{"compound": "rocksalt NaCl", "space_group": "Fm-3m", "system": "uniaxial [111] strain of -1.5%", "method": "HSE06@PBE", "computed minimum direct band gap [eV]": 6.465, "experimental value": "unstrained NaCl (rock-salt, Fm-3m): band gap 8.5 eV (approximate)"}
{"compound": "orthorhombic ordered Ta0.5Nb0.5N", "space_group": "Imm2", "method": "LDA", "effective mass of electrons [m₀]": 0.46}
{"compound": "orthorhombic Na2La2Sb2O", "space_group": "Imm2", "method": "PBE", "volume per atom [Å^3/atom]": 27.5}
{"compound": "monoclinic LaTaO4", "method": "SevenNet-0 (machine-learned potential)", "volume per atom [Å^3/atom]": 14.0, "experimental value": "volume 13.59 Å³/atom (diffraction)"}
{"compound": "orthorhombic La2Ti2O7", "space_group": "Cmc21", "system": "[010]–[100] shear strain: +2.4%", "method": "HSE06", "computed E_gap [eV]": 4.44, "experimental value": "unstrained La2Ti2O7 (monoclinic perovskite, P21): band gap 3.8 eV"}
{"compound": "spinel Ni2GeO4", "method": "PBEsol", "volume per atom [Å^3/atom]": 9.8}
{"compound": "ZrTiGe2", "space_group": "P-6m2", "system": "started as P3m1", "method": "PBE", "crystal density [g cm⁻³]": 6.176, "mean distance to the closest neighbouring atom [Å]": 2.652, "unit cell dimension a [Å]": 3.963, "length of lattice vector c [Å]": 5.620, "shortest interatomic distance involving Ti [Å]": 2.636}
{"compound": "rhombohedral Sr2NBr", "space_group": "R-3m", "system": "in the Sr2NCl lattice", "method": "PBE", "low-frequency dielectric constant": 13.9}